Computed values

RbKSnO3 [C2/c]
functional: r2SCAN meta-GGA
formation energy: -1.77 eV/atom

Nd4PoTe5 [Pmc21]
functional: r²SCAN+rVV10
volume: 32.9 Å³/atom

Mn3In3HfSbO12 [R3]
functional: r²SCAN+U
largest atomic moment: 4.18 μB
magnetisation: 0.00 T
lead of parallel spins over the best other order: -11.5 meV per magnetic atom

Al3C4 [P63/mmc]
functional: r2SCAN meta-GGA
shear modulus: 93 GPa
Young's modulus: 232 GPa

Mg7Ni3O10 [Fdd2], ion: O, by: vacancy, directions: 1
functional: r²SCAN (on a learned potential's structures, which DFT didn't relax again where its forces were small, with any size correction from that potential's own relaxations)
migration barrier for O by vacancies along the easiest path: 0.65 eV

MgHf3N [Cmcm]
functional: r2SCAN meta-GGA
shear modulus: 78 GPa
Young's modulus: 193 GPa

HfTaN3 [R-3], (01-12) facet
functional: r2SCAN meta-GGA
surface energy: 1.65 J/m2

Mg3Pd2 [P4/mbm]
functional: r2SCAN meta-GGA
shear modulus: 22 GPa
Young's modulus: 60 GPa

FrRbS [P63/mmc], (11-24) facet
functional: HSE06, as a correction to r²SCAN+rVV10
ionisation energy by HSE06: 3.00 eV
electron affinity by HSE06 at the most stable face: 0.01 eV

Ta3GaN [Cmcm]
functional: r2SCAN meta-GGA
elongation of the equilibrium shape: 1.29
flatness of the equilibrium shape: 1.05
share of the equilibrium shape on its main form of face: 62 %
mean surface energy of the equilibrium shape: 2.00 J/m²
formation energy of a 5 nm particle: -0.474 eV per atom
sphericity of the equilibrium shape: 0.87

Ti3SiO [Cmcm]
functional: r2SCAN meta-GGA
shear modulus: 101 GPa
Young's modulus: 256 GPa

ordered Cd0.8Zn0.2O [R3m]
functional: HISS
calculated band gap by HISS: 1.84 eV
calculated excess of the least direct gap over the band gap by HISS: 0.00 eV
observed: Cd0.8Zn0.2O (alloy, Fm-3m): optical gap = 2.52 eV (film, Optical gap)

BaCa11Si4Se10 [P21/m], neutral missing selenium atom (v_Se)
functional: r2SCAN meta-GGA
change of the net moment by a vacancy: 0.88 μB

Li6Nb2O7 [P-1], (1-20) facet
functional: r2SCAN meta-GGA
surface energy: 0.87 J/m2

RhBe [Pm-3m]
functional: r2SCAN meta-GGA
shear modulus: 113 GPa
Young's modulus: 290 GPa

WB6O12 [R-3]
functional: r2SCAN meta-GGA
formation energy: -2.44 eV/atom

Be2SnGeP4 [P2221]
functional: an optimally tuned hybrid (PBE-based)
tuned share of exact exchange at short range: 22.5 %
spread of the Wannier function that it's tuned on: 2.81 Å²

KH2PO4 (potassium dihydrogen phosphate) [Fdd2]
functional: G0W0@r²SCAN
least direct gap by G0W0 from r2SCAN: 9.29 eV
excess of the least direct gap over the band gap by G0W0 from r2SCAN: 0.00 eV
observed: KH2PO4 (tetragonal paraelectric, I-42d): band gap = 7.6 eV

MnFe4As4 [I4/m]
functional: r2SCAN meta-GGA
bulk modulus: 88 GPa

Be4TeO7 [F-43m]
functional: r2SCAN meta-GGA
bulk modulus: 201 GPa

Mn2GaC MAX phase [P63/mmc]
functional: r2SCAN meta-GGA
formation energy: -0.17 eV/atom

AgAl3P2Te2 [P-4m2]
functional: r²SCAN+rVV10
formation energy: -0.51 eV/atom

cubic rubidium antimonide
functional: r²SCAN+rVV10
density: 3.76 g/cm³
energy above competing phases: -55 meV/atom
cohesive energy: 1.84 eV/atom
observed: Rb3Sb (cubic): density = 3.64 g/cm³ (X-ray density)

Pr12AlGe8Si3 [Amm2], (001) facet
functional: RPBE
adsorption energy of N by RPBE: -0.67 eV

ScAlN2 [P3m1], (11-20) surface
functional: r2SCAN meta-GGA
surface energy: 1.98 J/m2

CoAl4 [Cmmm]
functional: r2SCAN meta-GGA
magnetic moment: 0.00 μB/atom

pyrochlore samarium pyrogermanate, (211) facet
functional: r2SCAN meta-GGA
remark: 4f levels left out
ionization potential: 5.04 eV

BaCaZn [P4/nmm]
functional: r2SCAN meta-GGA
shear modulus: 11 GPa
Young's modulus: 27 GPa

Y8H [P3m1], no spin
functional: r2SCAN meta-GGA
density: 4.37 g/cm³
cohesive energy: 4.03 eV/atom
states at Fermi level: 1.559 per eV per atom

Ti10O19 [P-1]
functional: r2SCAN meta-GGA
remark: the magnetic order is undecided
largest atomic moment: 0.26 μB
magnetisation: 0.04 T
size of the spin polarisation at Fermi level: 79 %
lead of parallel spins over the best other order: -3 meV per magnetic atom

La3Ga2Se7 [P21]
functional: r²SCAN+rVV10
bulk modulus: 52 GPa

YCdAsSe [C2/m], (133) facet
functional: r²SCAN+rVV10
surface energy: 0.69 J/m2